* trigonal ScAlSe3 (P3m1): rSCAN (remark: doubtful: it includes the strain energy of another functional's geometry) ΔH_f -1.48 eV/atom
* tetragonal LiZnPSe4 (I-4): r²SCAN (remark: doubtful: it includes the strain energy of another functional's geometry) ΔH_f -0.62 eV/atom
* monoclinic Pt2S2SeTe (Pm): r²SCAN (remark: doubtful: it includes the strain energy of another functional's geometry) ΔH_f -0.38 eV/atom
* orthorhombic Ta3Nb3Sn2 (Pmm2): PET-MAD-S 1.6 (machine-learned potential) ΔH_f -0.15 eV/atom
* monoclinic In4Se3S (C2/m): MACE-MPA-0+D3(BJ) (machine-learned potential) ΔH_f -0.53 eV/atom
* vacancy-ordered double perovskite rubidium hexachlorostannate (Fm-3m): GGA-PBEsol ΔH_f -1.56 eV/atom [experiment: formation enthalpy -1529 kJ/mol (powder, 298 K, solution calorimetry)]
* TiVO4 (Pc): r2SCAN+D3(BJ)-ATM (remark: doubtful: it includes the strain energy of another functional's geometry) ΔH_f -2.96 eV/atom
* orthorhombic TaNbN2 (Imm2): MACE-MPA-0 (machine-learned potential) ΔH_f -1.09 eV/atom
* triclinic Li4SeSO8 (P-1): r²SCAN ΔH_f -1.80 eV/atom
* trigonal La2PdPt3Ga3Al3 (P3m1): GGA-PBEsol ΔH_f -0.90 eV/atom
* monoclinic CuIn2 (C2/m): DFT-LDA (remark: doubtful: it includes the strain energy of another functional's geometry) ΔH_f 0.13 eV/atom
* GaAlP2 (P3m1): MACE-MPA-0 (machine-learned potential) ΔH_f -0.53 eV/atom